formula  symmetry  case  method  remark  result  experimental value
ZrTi3O8  I-42m  -  DFT (r2SCAN)  -  atomic volume 10.3 Å^3/atom  -
3R-WS2  R3m  sheet, 3 layers  rev-vdW-DF2  -  average distance from each atom to its closest neighbor 2.416 angstrom; distance between the outermost atomic planes 15.56 angstrom; avg. interlayer spacing 6.203 angstrom  -
TiSi2O6  C2  -  PBE+U  doubtful: it includes the strain energy of another functional's geometry  mixing energy relative to SiO2 and TiO2 in the P3221 structure 3.721 meV/atom  -
ordered InSe0.5S0.5  Pm, No. 6  two-dimensional (2D) nanosheet, 1L  PBE+D3(BJ)  doubtful  directionally averaged hole effective mass (harmonic mean) 3.999 mₑ  -
α-tellurium monoiodide  P-1, No. 2  two-dimensional (2D) nanosheet, 1L  DFT (LDA)  -  IP 5.30 eV  -
ZrWGe2Si2  Amm2, No. 38  (010) face, film thickness 7.1 Å  DFT (PBE)  -  calculated energy gap 0.00 eV  -
molybdenum(VI) oxide-II  P21/m, No. 11  two-dimensional (2D) nanosheet, 1L  DFT (r2SCAN)  -  calculated min. direct gap 3.114 eV  MoO3 (orthorhombic alpha-MoO3, Pnma): smallest direct gap 3.2 eV (nanostructure, diffuse reflectance spectroscopy)
In2GaAlAs2P2  P1  neutral Al vacancy (next to 4 P), 32-atom cell  DFT (PBEsol)  -  calculated largest energy gap near the Fermi level 0.584 eV; calculated E_gap (HOMO-LUMO) 0.000 eV  -